Calculated properties

hexagonal Ni2Sn (space group P63/mmc, hexagonal), at 10 GPa
functional: r²SCAN
lattice constant a: 4.181 Å
lattice constant c: 5.123 Å
density: 10.11 g/cm³
mean distance to the nearest neighbour: 2.463 Å
mean distance from the Sn site to its 11 nearest neighbours: 2.614 Å

trigonal InGa2Sb3 (space group P3m1, trigonal)
functional: PET-OMAD-S (machine-learned potential)
shear modulus (Hill average): 22.74 GPa
Young's modulus (Hill average): 58.33 GPa
elastic constant C11: 79.20 GPa
elastic constant C12: 28.38 GPa
elastic constant C13: 24.47 GPa
elastic constant C33: 89.15 GPa

tetragonal TaNbC2 (space group P4/mmm, tetragonal), at 10 GPa
functional: r²SCAN
density of states within about 0.2 eV of the Fermi level: 0.313 states/eV per atom
mean Fermi velocity: 9.184 10⁵ m/s

Pd3IrPt2Ge3 (space group Pm), +3% biaxial strain in the (010) plane, other dimensions held
functional: GGA-PBEsol
density of states within about 0.2 eV of the Fermi level: 0.377 states/eV per atom
mean in-plane stress, positive in tension: 11.03 GPa

monoclinic TaNbW2As8 (space group Cm, monoclinic)
functional: PET-MAD-S 1.6 (machine-learned potential)
remark: without LO-TO splitting
top optical phonon: 272 cm⁻¹

tetragonal iron (space group I4/mmm, tetragonal), uniaxial strain ∥ [100]: -0.8%
functional: MEAM (force field)
volume: 11.7 Å³ per atom
experiment: unstrained Fe (Im-3m): volume 11.78 Å³/atom (diffraction)

monoclinic Ta3Nb2C5 (space group C2/m, monoclinic), (010)-plane biaxial strain: -1.2%
functional: PET-OMat-S (machine-learned potential)
volume: 11.1 Å³ per atom

triclinic Cr3Tl2Se6O18 (space group P1, triclinic)
functional: PBE+U
largest spin moment on one atom: 3.710 μB

trigonal Cu2ZnPbO4 (space group P-3m1, trigonal)
functional: revTPSS
remark: doubtful: it includes the strain energy of another functional's geometry
energy of formation: -0.60 eV per atom

Ta3SeS5, ultrathin sheet
functional: MS2
remark: doubtful
work function: 5.05 eV

monoclinic LN (space group C2/m, monoclinic), (001)-plane biaxial strain: +1%
functional: GLLB-SC
computed band gap: 6.07 eV
experiment: unstrained LiNbO3 (R3c): band gap 3.88 eV (UV absorption edge)

monoclinic Ag2InGaTe4 (space group C2, monoclinic)
functional: GGA-PBE
volume: 33.3 Å³ per atom

bismuth(III) sulfide, ultrathin sheet, strained +2% along both in-plane axes
functional: r²SCAN
electron affinity: 4.50 eV

cubic Ba2OsGaO6 (space group Fm-3m, cubic)
functional: MACE-MPA-0 (machine-learned potential)
remark: not the ground state
longitudinal speed of sound in a polycrystal: 5.276 km/s
transverse speed of sound in a polycrystal: 2.849 km/s
elastic Debye temperature: 398.9 K

rhombohedral Ga4PAs3 (space group R3m, rhombohedral)
functional: PET-OMat-S+D3(BJ) (machine-learned potential)
lowest optical phonon at the zone centre (negative if imaginary): 46.28 cm⁻¹

Ni3Te2 (space group P21/m), +1% biaxial strain in the (001) plane
functional: GGA-PBEsol
density of states within about 0.2 eV of the Fermi level: 0.826 states/eV per atom
energy relative to the unstrained cell: 1.553 meV/atom
mean in-plane stress, positive in tension: 1.597 GPa

monoclinic Na3AuH4O4 (space group Cm, monoclinic), lattice fixed to that of Na3AgH4O4
functional: GGA-PBEsol
computed band gap: 0.21 eV

tetragonal CZTSe (space group I-42m, tetragonal), (100)-plane biaxial strain: +0.75%
functional: PBE+D3
energy relative to the unstrained cell: 0.491 meV/atom
mean in-plane stress, positive in tension: 0.477 GPa

monoclinic PtIrSi2 (space group P21/m, monoclinic)
functional: GGA-PBE
density of states within about 0.2 eV of the Fermi level: 0.136 states/eV per atom

SnSSe, ultrathin sheet, lattice fixed to that of PtSSe
functional: HSE
remark: doubtful
electron affinity: 4.99 eV

rhombohedral CaLu2ZrCu4 (space group R-3m, rhombohedral), under uniaxial strain of +1.5% in the [0001] direction, other dimensions fixed
functional: GGA-PBE
density of states within about 0.2 eV of the Fermi level: 0.765 states/eV per atom
energy relative to the unstrained cell: 0.942 meV/atom
uniaxial stress, positive in tension: 1.255 GPa

wurtzite zinc(II) selenide, (0001)-plane biaxial strain: -1.5%
functional: GGA-PBE
hole mass (harmonic mean over directions): 0.258 m_e
energy relative to the unstrained cell: 4.663 meV/atom
mean in-plane stress, positive in tension: -1.949 GPa
experiment: unstrained ZnSe (zincblende, F-43m): hole mass 0.6 m_e (300 K)

cubic CsRbYTlCl6 (space group F-43m, cubic), lattice fixed to that of CsRbScTlCl6
functional: PBE0
computed band gap: 5.24 eV

tetragonal Fe2Pt2Ni3 (space group I4/mmm, tetragonal)
functional: AM05
density of states within about 0.2 eV of the Fermi level: 1.718 states/eV per atom
spin polarisation near the Fermi level: -9.88 %
largest spin moment on one atom: 2.849 μB

rhombohedral BTO (space group R3m, rhombohedral), uniaxial strain ∥ [0001]: -3%
functional: GGA-PBEsol
volume: 12.5 Å³ per atom
experiment: unstrained BaTiO3 (R3m): volume 12.85 Å³/atom (diffraction)

rock-salt vanadium mononitride (space group Fm-3m, cubic)
functional: GGA-PBE
volume: 8.8 Å³ per atom
experiment: volume 8.77 Å³/atom (diffraction)

rhombohedral Na2Li2TeSe (space group R3m, rhombohedral)
functional: GGA-PBE
computed band gap: 2.12 eV

WZ gallium(III) arsenide, (0001)-plane biaxial strain: -1.5%
functional: GW (G0W0@PBE)
computed smallest direct gap: 1.258 eV
experiment: unstrained GaAs (F-43m): band gap 1.43 eV (bulk)

hexagonal AuCuGa2O4 (space group P-6m2, hexagonal), at 3 GPa
functional: r²SCAN
computed band gap: 0.67 eV

PdCoNi2 (space group F-43m)
functional: DFT-LDA
remark: doubtful: it includes the strain energy of another functional's geometry
energy of formation: 0.24 eV per atom

rhombohedral sodium niobium oxide (space group R3c, rhombohedral)
functional: MACE-MPA-0 (machine-learned potential)
lowest optical phonon at the zone centre (negative if imaginary): 99.60 cm⁻¹

In2GaAlO6 (space group P-6m2)
functional: r²SCAN
computed smallest direct gap: 2.492 eV